tetragonal LaSeF by DFT-r2SCAN => formation energy from the elements -3.36 eV/atom
LaNi₂Ga [R3̄m, No. 166] by DFT-HSE06 => calculated E_gap 0.00 eV
YIrP₂ [I4̄m2, No. 119] by DFT-HSE06 => formation energy from the elements -1.13 eV/atom
trigonal Se [P3₁21, No. 152] by PET-OMat-S+D3(BJ) (machine-learned potential) => average lattice thermal conductivity at 300 K 2.831 W m-1 K-1, in-plane (⊥ c) lattice thermal conductivity at 300 K 1.710 W m-1 K-1, lattice contribution to the c-axis thermal conductivity at 300 K 5.073 W m-1 K-1, directionally averaged lattice thermal conductivity at 300 K without isotope scattering 2.881 W m-1 K-1; vs expt.: thermal conductivity 2.04 W/(m K) (300 K), thermal conductivity 1.31 W/(m K) (gray (trigonal), in the basal plane, 298 K), thermal conductivity 4.52 W/(m K) (along c, 300 K, recommended value from a compilation of measurements)
Hg₃STe₂ [Imm2, No. 44] by BEEF-vdW => min. optical phonon freq. at Γ (imag. as negative) 12.99 1/cm
CsNa₂RhCl₆ [R3̄, No. 148], under 8 GPa by DFT-PBEsol (remark: without LO-TO splitting) => top zone-centre optical mode 365 1/cm
SiGe [P6̄m2, No. 187] by GFN1-xTB (tight binding) (remark: without LO-TO splitting) => top zone-centre optical mode 371 1/cm; vs expt.: Si0.5Ge0.5 (diamond-type random alloy, Fd-3m): highest zone-centre phonon 490 cm⁻¹ (film, 300 K, Raman scattering)
Ir₆Zn₃ZrAl₂ [Immm, No. 71], biaxially strained by +0.75% in the (100) plane by DFT-PBEsol => cell volume per atom 14.1 Å³ per atom
YScGe₂ [Amm2, No. 38] by SevenNet-0 (machine-learned potential) (remark: without LO-TO splitting) => top zone-centre optical mode 182 1/cm
PtSi [Pm3̄m, No. 221], constrained to the RuSi lattice by DFT-r2SCAN (remark: without LO-TO splitting) => top zone-centre optical mode 227 1/cm
SrPdAl3 [I4mm] by r²SCAN-L => formation energy from the elements -0.55 eV/atom
CaGaAlSe₄ [Cmcm, No. 63] by DFT-PBEsol (remark: doubtful) => total (electronic + ionic) dielectric constant 11.4
stannite Cu2ZnSiTe4 [I-42m] by PBEsol+SOC => calculated E_gap 0.00 eV; vs expt.: band gap 1.47 eV (tetragonal)
CdWN₂ [P6₃mc, No. 186] by DFT-r2SCAN (remark: without LO-TO splitting) => top zone-centre optical mode 741 1/cm
NaPt₂Se₃ [R3̄m, No. 166] by DFT-HSE06 => calculated direct band gap 1.343 eV
WGaAl₂ [I4/mmm, No. 139] by r²SCAN+SOC => density of states within about 0.2 eV of the Fermi energy 0.606 states/eV per atom, Fermi-surface average of v_F 3.899 10⁵ m/s
TiO₂-II [Pbcn, No. 60] by PBEsol+U => cell volume per atom 10.5 Å³ per atom; vs expt.: TiO2 (P42/mnm): volume 10.41 Å³/atom (diffraction)
CsNa₂Bi [Pmmn, No. 59], uniaxial [010] strain of -1% by HSE12s => calculated direct band gap 0.467 eV
Mg₂SnGeO₆ [C2/m, No. 12] by r²SCAN+D3(BJ) => relative permittivity ε_r (electronic contribution, averaged over directions) 3.719, long-wavelength refractive index n_∞ averaged over polarisation directions 1.928
In₂GaAlSe₄ [C2, No. 5] by DFT-r2SCAN (remark: doubtful) => effective mass of electrons 0.36 m_e
Hg₃MgSe₂Te₂ [R3m, No. 160] by DFT-r2SCAN => formation energy from the elements -0.48 eV/atom
SrCaPI [R3m, No. 160] by DFT-PBEsol => calculated direct band gap 1.645 eV
HfZr₂Rh₆Ga₃ [Immm, No. 71], under 2.5 GPa by DFT-r2SCAN => maximum distance from Ga to its first-shell neighbors 2.973 Å, volumetric change -1.212 %
Hf4PtPd [P4/mmm], -2.4% uniaxial strain along [001] by TM => density of states within about 0.2 eV of the Fermi energy 0.507 states/eV per atom, elastic strain energy 3.567 meV atom⁻¹, applied uniaxial stress (σ > 0 for tension) -2.627 GPa
RbTlHfF₆ [P312, No. 149] by DFT-r2SCAN (remark: doubtful) => harmonic average of the effective mass of holes over crystal directions 5.787 m_e
CaMg₂Pt₃ [P4/mmm, No. 123] by HSE12 => density of states within about 0.2 eV of the Fermi energy 0.226 states/eV per atom
KZnAs [P6₃/mmc, No. 194] by DFT-HSE06 => cell parameter a 4.239 Å, lattice parameter c 10.35 Å, D_calc 3.699 g cm⁻³, average nearest-neighbor distance 2.819 Å; vs expt.: a = 4.23, c = 10.234 Å (diffraction)
NaBiZr₂O₆ [Imm2, No. 44] by sX-LDA => calculated E_gap 3.96 eV
La₂O₂Te [P3̄m1, No. 164] by TM => effective mass of electrons 0.62 m_e
Ca2Zn2O2SeTe [P3m1] by DFT-PBEsol (remark: doubtful) => total (electronic + ionic) dielectric constant 12.9
CsIF₆ [R3̄, No. 148], biaxially strained by -1% in the (101̄0) plane by DFT-PBEsol (remark: without LO-TO splitting) => top zone-centre optical mode 557 1/cm
PtCu [Pm-3m] by AM05 => cell volume per atom 13.1 Å³ per atom